MnFeNiSn (space group F-43m, no. 216)
functional: DFT (r2SCAN)
log moment slope with log volume: 0.74
hydrostatic bulk modulus: 142 GPa

Y2FeCoGe2C (space group Cm, no. 8)
functional: DFT (r2SCAN)
log moment slope with log volume: 2.49
hydrostatic bulk modulus: 107 GPa

BiFeO3 (space group C2/c, no. 15)
functional: r2SCAN+U
log moment slope with log volume: 0.11
hydrostatic bulk modulus: 116 GPa
experimental value: BiFeO3 (R3c): bulk modulus 100 GPa (powder, synchrotron XRD in a diamond anvil cell at room temperature)

Zr4VFe5 (space group P4/mmm, no. 123)
functional: DFT (r2SCAN)
log moment slope with log volume: 2.19
hydrostatic bulk modulus: 116 GPa

NbV4Ga (space group Cmmm, no. 65)
functional: DFT (r2SCAN)
log moment slope with log volume: 6.30
hydrostatic bulk modulus: 119 GPa

La4AgIn3 (space group P4/mmm)
functional: DFT (r2SCAN)
log moment slope with log volume: 0.96
hydrostatic bulk modulus: 49.4 GPa

HfMn2Pd9 (space group P4/mmm, no. 123)
functional: DFT (r2SCAN)
log moment slope with log volume: 0.13
hydrostatic bulk modulus: 168 GPa

Fe3Pt4Cu (space group P4/mmm, no. 123)
functional: DFT (r2SCAN)
log moment slope with log volume: 0.41
hydrostatic bulk modulus: 216 GPa

Sc6Sn2N (space group Fm-3m, no. 225)
functional: DFT (r2SCAN)
log moment slope with log volume: 0.31
hydrostatic bulk modulus: 87.0 GPa

Fe2NbS3 (space group P21/m, no. 11)
functional: r2SCAN+rVV10
log moment slope with log volume: 0.47
hydrostatic bulk modulus: 27.5 GPa

TiTaNbW (space group Cmm2, no. 35)
functional: DFT (r2SCAN)
log moment slope with log volume: 4.52
hydrostatic bulk modulus: 182 GPa

Eu5Pd2 (space group C2/c)
functional: DFT (r2SCAN)
log moment slope with log volume: -0.02
hydrostatic bulk modulus: 29.0 GPa

Sr2FeRhO6 (space group Fm-3m)
functional: r2SCAN+U
log moment slope with log volume: 0.02
hydrostatic bulk modulus: 171 GPa

Fe2RhPt6 (space group C2/m, no. 12)
functional: DFT (r2SCAN)
log moment slope with log volume: 0.73
hydrostatic bulk modulus: 241 GPa

Cu[B(OH)4]Cl (space group P4/n, no. 85)
functional: DFT (r2SCAN)
log moment slope with log volume: 0.02
hydrostatic bulk modulus: 34.8 GPa

Ta3VO8 (space group Cm, no. 8)
functional: r2SCAN+U
log moment slope with log volume: 0.47
hydrostatic bulk modulus: 141 GPa